Formula, Space group, System, Functional, Result, lab value
MgB2GeN4, "I-42m, tetragonal", -1.2% axial strain in the [100] direction, evGW0@r2SCAN, theoretical band gap 4.6 eV, -
MgZn2S2Se, "I-4m2, tetragonal", applied [110]–[001] shear of +1.5%, HSE06, theoretical smallest direct gap 3.151 eV, -
Ba3MoO6, "C2/m, monoclinic", +0.75% equibiaxial strain in (001), HSE06, theoretical band gap 3.4 eV, -
Ca2MgO3, "Immm, orthorhombic", -, PET-MAD-S 1.6 (machine-learned potential), volume 12 Å³/atom, -
PbV2O6, "C2/m, monoclinic", -, vdW-DF2, volume 16 Å³/atom, -
ordered Au5Sn0.5Ge0.5, "P-1, triclinic", -, PBEsol, volume 18 Å³/atom, -
MoAl7, "P2/m, monoclinic", -, EAM (force field), bulk modulus 68 GPa, -
ordered AlAs0.75Sb0.25, "P-4m2, tetragonal", -, PBEsol, volume 24 Å³/atom, -
CdZnSSe, "R3m, rhombohedral", -, HSE06, theoretical smallest direct gap 1.647 eV, "Cd0.5Zn0.5S0.5Se0.5 (wurtzite, P63mc): band gap = 2.45 eV (film, 300 K, optical transmission)"
CaRu2Zn2B, P4/mmm, -, PET-OMat-S (machine-learned potential), elastic constant C44 36.88 GPa; Poisson's ratio (Hill average) 0.278; longitudinal speed of sound in a polycrystal 5.351 km/s; transverse speed of sound in a polycrystal 2.966 km/s; elastic Debye temperature 388.9 K, -
Ga4N3As, Pmm2, -, MS0, volume 14 Å³/atom, -
K2ZnSnSeTe3, "Cm, monoclinic", -, MACE-MPA-0 (machine-learned potential), lowest optical phonon at the zone centre (negative if imaginary) 45.10 cm⁻¹, -